triclinic C30H30N2O16Y2 in P-1, triclinic was studied in r2SCAN+rVV10, where its elastic stiffness constant C44 equals 10.8 GPa, its elastic stiffness constant C55 equals 16.5 GPa, its elastic stiffness constant C66 equals 18.5 GPa, its elastic stiffness constant C14 equals 0.3 GPa, its elastic stiffness constant C15 equals -2.6 GPa and its elastic stiffness constant C16 equals -13.3 GPa.

rhombohedral Pd2LiS3 in R-3m, rhombohedral was studied in r2SCAN+rVV10, where its minimum palladium–sulfur bond distance d_min equals 2.34 Å and its minimum lithium–sulfur bond distance d_min equals 2.63 Å.

Within r2SCAN meta-GGA, orthorhombic GaTi4N2 in Cmcm, orthorhombic is found to have a per-atom electron population of the occupied N(2p) states of 4.2 and a nitrogen 2p band centre (filled states only, Fermi level at zero) of -5.30 eV.

La4PtTeSe2 in P2/m was studied in r2SCAN+rVV10, where its ⟨ε2^inter⟩ (800–2500 nm) equals 17.

Within r2SCAN+rVV10, the Mössbauer hyperfine parameters of 119Sn in triclinic SnBaH2Cl8 in P-1, triclinic is found to have a δ(Sn) relative to CaSnO3 or SnO2 of 0.69 mm/s, a quadrupole splitting (QS) at the Sn site of -0.62 mm/s, a principal component of the electric field gradient at the tin site of 6.83 ×10²¹ V/m² and an asymmetry parameter η of the Sn EFG tensor of 0.77.

trigonal Nb2Tl4O7 in P-3m1, trigonal was studied in r2SCAN+rVV10, where its formation energy per atom equals -1.93 eV per atom.

Within r2SCAN meta-GGA, orthorhombic Rh3Ca2P3 in Pmmn, orthorhombic is found to have a Fermi-level DOS projected onto Ca 3d orbitals (per eV per Ca atom) of 0.16, a Fermi-level DOS projected onto Rh 4d orbitals (per eV per Rh atom) of 0.37 and a Fermi-level DOS projected onto P 3p orbitals (per eV per P atom) of 0.21.

tetragonal NaGdRe4O16·4H2O in P-4n2, tetragonal was studied in r2SCAN meta-GGA, where its V/N equals 13.1 Å³ per atom. In experiments on NaGdRe4O16·4H2O (P-4n2), the volume is 13.13 Å³/atom (diffraction).

Within r2SCAN meta-GGA, orthorhombic Sc3AsO7 in C2221, orthorhombic is found to have a principal component of the electric field gradient at the arsenic site of 8.34 ×10²¹ V/m², an asymmetry parameter η of the As EFG tensor of 0.03, a magnitude of the As quadrupole coupling constant of 62.7 MHz and a max. NQR freq. (As) of 31.4 MHz.

Within r2SCAN meta-GGA, Ti2WSi2 in P4/mbm is found to have a principal component of the electric field gradient at the titanium site of -1.73 ×10²¹ V/m², an asymmetry parameter η of the Ti EFG tensor of 0.31, a magnitude of the Ti quadrupole coupling constant of 10.4 MHz, a max. NQR freq. (Ti) of 2.20 MHz, a principal component of the electric field gradient at the tungsten site of 9.98 ×10²¹ V/m² and an asymmetry parameter η of the W EFG tensor of 0.00.

Within r2SCAN meta-GGA, PdAg2 in C2/m is found to have an Im ε_inter at ħω = 3 eV of 8.2 and an Im ε_inter at ħω = 5 eV of 4.0.

Within r2SCAN+rVV10 shifted to the HSE06 gap, monoclinic ZrIn2I4Cl2 in C2/m, monoclinic is found to have a n(589 nm) at 26° from c of 2.48, a refractive index along the b axis at 589 nm of 2.70 and an index of refraction at 19° to the a-axis for a wavelength of 589 nm of 2.78.

Within r2SCAN meta-GGA, Nb2NiRh2 in C2/m is found to have an ε1 at 633 nm of -0.25 and an imaginary part of the dielectric constant at a wavelength of 633 nm of 31.

orthorhombic AlIn2Ba in Cmcm, orthorhombic was studied in r2SCAN meta-GGA, where its ratio of absorption cross-section to particle volume for a small sphere suspended in water at wavelengths of 400 to 700 nm equals 11 μm²/μm³ and its ratio of absorption cross-section to particle volume for a small sphere suspended in water at wavelengths of 700 to 1350 nm equals 4.7 μm²/μm³.

Within r2SCAN+rVV10 shifted to the HSE06 gap, triclinic C12H14Cl4N2O2U in P-1, triclinic is found to have a direct absorption onset at α = 1 μm⁻¹ of 4.66 eV, a theoretical absorption onset relative to the band gap of 0.39 eV, a direct absorption onset at α = 10 μm⁻¹ of 4.73 eV, a linear absorption coefficient (direct transitions, 589 nm) of 0.00 per μm and a maximum theoretical PV efficiency for a 0.5-micrometer-thick absorber (direct absorption only) of 0.0 %.

Within r2SCAN meta-GGA, hexagonal Al3ZnSr3Ge2 in P-62m, hexagonal is found to have a magnitude of the Zn quadrupole coupling constant of 0.596 MHz, a max. NQR freq. (Zn) of 0.179 MHz, a principal component of the electric field gradient at the aluminum site of -0.57 ×10²¹ V/m², an asymmetry parameter η of the Al EFG tensor of 0.73, a magnitude of the Al quadrupole coupling constant of 2.02 MHz and a max. NQR freq. (Al) of 0.558 MHz.

Within r2SCAN meta-GGA, tetragonal Cu2Mg9Y in I41/amd, tetragonal is found to have a V/N of 21.0 Å³ per atom.

Within r2SCAN+U, Rb2PuF6 in P-3m1 is found to have a principal component of the electric field gradient at the rubidium site of -3.68 ×10²¹ V/m², an asymmetry parameter η of the Rb EFG tensor of 0.04, a magnitude of the Rb quadrupole coupling constant of 11.9 MHz, a max. NQR freq. (Rb) of 5.95 MHz, a principal component of the electric field gradient at the fluorine site of 3.60 ×10²¹ V/m² and an asymmetry parameter η of the F EFG tensor of 0.18.

BaAg2Ga6 in Immm was studied in r2SCAN meta-GGA, where its mean Bader atomic volume of barium equals 27.1 Å^3, its mean Bader atomic volume of silver equals 20.4 Å^3 and its mean Bader atomic volume of gallium equals 20.9 Å^3.

Within r2SCAN meta-GGA, rhombohedral Sn2Ni2Mg3 in R-3m, rhombohedral is found to have an Im ε_inter at ħω = 0.5 eV of 47, an Im ε_inter at ħω = 0.75 eV of 16, an Im ε_inter at ħω = 1 eV of 9.1, an Im ε_inter at ħω = 1.25 eV of 13, an Im ε_inter at ħω = 1.5 eV of 22 and an Im ε_inter at ħω = 2 eV of 20.

monoclinic NbTaSi4 in C2/m, monoclinic was studied in r2SCAN meta-GGA, where its optical reflectivity R at 450 nm equals 46 %, its optical reflectivity R at 550 nm equals 48 %, its optical reflectivity R at 633 nm equals 48 % and its optical reflectivity R at 650 nm equals 47 %.

Within r2SCAN meta-GGA, hexagonal In6Sr2BaO12 in P-6, hexagonal is found to have an elastic stiffness constant C11 of 214 GPa, an elastic stiffness constant C12 of 99.0 GPa, an elastic stiffness constant C13 of 96.1 GPa, an elastic stiffness constant C33 of 282 GPa and an elastic stiffness constant C44 of 64.2 GPa.

Within r2SCAN meta-GGA, Sr2Mn2Ni15 in R-3m is found to have a magnetic moment at the Sr site of -0.04 μ_B and a magnetic moment at the Mn site of 3.73 μ_B.

Ca5Ag2Ge in I4/mcm was studied in r2SCAN meta-GGA, where its color coordinate L* equals 80, its a* (CIELAB colour) equals 0.00, its b* equals 8 and its CIELAB chroma C* equals 8.